Q: What does DFT-r2SCAN give for NiSi [Fm-3m]?
A: The formation energy is 0.12 eV per atom.
Measurements on NiSi (Pnma) find a formation enthalpy of -86.3 kJ/mol, or -0.447 eV/atom.

Task: estimate the DFT-PBEsol result for TiGe (titanium germanide) [#216].
Answer: formation energy 0.48 eV per atom

Task: estimate the DFT (LDA) result for intermetallic ZrNbNi2 [#6] (remark: doubtful: it includes the strain energy of another functional's geometry).
Answer: formation energy -0.26 eV per atom

Task: estimate the MACE-MPA-0 (machine-learned potential) result for HfWS8 (hafnium tungsten sulfide) [#89].
Answer: formation energy -0.52 eV per atom

Q: What does DFT (LDA) give for Ge2ZrSiO6 [#123]?
A: The formation energy is -2.21 eV per atom.

Task: estimate the DFT-PBEsol result for Ba3ZrHf2O9 (barium zirconium hafnium oxide) [#65] (remark: doubtful: it includes the strain energy of another functional's geometry).
Answer: formation energy -3.39 eV per atom

Q: What does DFT-PBEsol give for intermetallic Li3In [#139]?
A: The formation energy is -0.25 eV per atom.

Q: What does PET-OMat-S (machine-learned potential) give for NaKNbSe2 (sodium potassium niobium selenide) [#156]?
A: The formation energy is -0.65 eV per atom.

Task: estimate the WC result for NiCoIn [P63/mmc] (remark: doubtful: it includes the strain energy of another functional's geometry).
Answer: formation energy 0.18 eV per atom

Q: What does SevenNet-l3i5 (machine-learned potential) give for DyPdBi [F-43m] (remark: not the ground state)?
A: The formation energy is -0.94 eV per atom.

Task: estimate the DFT-PBEsol result for Cu2ZnTiS4 (copper zinc titanium sulfide) [#121].
Answer: formation energy -0.77 eV per atom

Task: estimate the MACE-MPA-0 (machine-learned potential) result for BiTaC2 (bismuth tantalum carbide) [#156] (remark: doubtful: it includes the strain energy of another functional's geometry).
Answer: formation energy 0.70 eV per atom

Q: What does DFT-PBEsol give for Ga3Al5N8 (gallium aluminum nitride) [#156] (P3m1-type order, 12% pairs of dissimilar atoms)?
A: The formation energy is -1.18 eV per atom.

Q: What does DFT-PBE give for LuNbN2F2 [#115]?
A: The formation energy is -2.22 eV per atom.

Q: What does rSCAN give for WMoN2 [P63/mmc]?
A: The formation energy is -0.42 eV per atom.

Q: What does DFT-PBE give for VWO5 [Amm2]?
A: The formation energy is -2.15 eV per atom.